Computed values

| Crystal | Space group | Functional | Remark | Calculated Eg [eV] | lab value |
|---|---|---|---|---|---|
| HgCu₂GeSe₂S₂ | C2 | HSE06 | - | 0.76 | - |
| Hf₂Tb₂O₅Se₂ | I4/mmm | DD-RSH-CAM | 4f levels left out | 3.51 | - |
| Ba₂OTe | P4/nmm | an optimally tuned hybrid with spin-orbit coupling | - | 3.19 | optical gap 3.0 eV (approximate value) |
| GaMnSm₃S₇ | P6₃ | HSE06 | 4f levels left out | 2.81 | - |
| Ga₂GeSe | I4̄2d | G0W0 with spin-orbit coupling | - | 1.05 | - |
| Sn₃Rb₂O₇ | Pnma | HSE06 | - | 3.45 | - |
| monoclinic lanthanum oxyorthosilicate | - | PBE0 | - | 6.95 | optical gap 4.94 eV (undoped, indirect-allowed Tauc plot, diffuse reflectance) |
| CaPb2RuO6 | P21/c | r2SCAN | - | 0.00 | - |
| cobalt sulfarsenide | Pca2₁ | HSE06 | - | 1.76 | band gap 0.5 eV (cobaltite) |
| IrZnF₆ | R3̄ | HSE06 | - | 2.10 | - |
| WY₆O₁₂ | R3̄ | DD-r2SCANH with spin-orbit coupling | - | 5.33 | - |
| ScVO4 | Cmcm | HSE06 | - | 4.63 | ScVO4 (I41/amd): optical gap 3.49 eV (77 K, lowest band of the luminescence excitation spectrum) |
| Y₂GeTe₄ | C2/m | HSE06 | - | 1.26 | - |
| BiErO₃ | R3c | r2SCANh | 4f levels left out | 4.29 | - |
| Sc2MgO | R-3m | r2SCAN | - | 0.00 | - |
| calcium cyanamide | R3̄m | HSE06 | - | 4.87 | - |
| kawazulite (Bi₂Te₂Se) | - | HSE06 | - | 0.76 | band gap 0.3 eV |
| Sn₂Sc₂O₇ | P2₁/c | HSE06 | - | 4.16 | - |
| Cr₂AgYO₈ | I4̄m2 | HSE06 | - | 2.36 | - |
| delafossite AgLuO₂ | - | HSE06 | - | 3.51 | - |
| Ca5ZnO6 | C2/m | G0W0 with spin-orbit coupling | - | 5.79 | - |
| InZn₂AgTe₄ | I4̄ | r2SCAN+rVV10 | - | 0.87 | - |
| Pr3AsSe2 | Immm | r2SCAN | 4f levels left out | 0.00 | - |
| HfGeTe₄ | Cmc2₁ | HSE06 | - | 0.82 | optical gap 0.6 eV (assuming an indirect gap, at room temperature, from a Tauc plot of absorption) |
| BaCdAsF | P4/nmm | HSE06 | - | 1.65 | - |
| NpCuSe₂ | P2₁/c | r2SCAN | - | 0.63 | - |
| antifluorite potassium oxide | - | HSE06 | - | 3.23 | - |
| Sc2Ge2O7 | Fd-3m | PBE0 | - | 6.39 | - |
| double perovskite UNiSr₂O₆ | - | HSEsol | - | 3.26 | - |
| CuMnO2 | C2/m | HSE06 | - | 2.03 | - |
| Ga₂HgSe₃ | C2/m | DD-r2SCANH with spin-orbit coupling | - | 1.99 | - |
| Bi₂YO₄I | P4/mmm | HSE06 | - | 2.29 | - |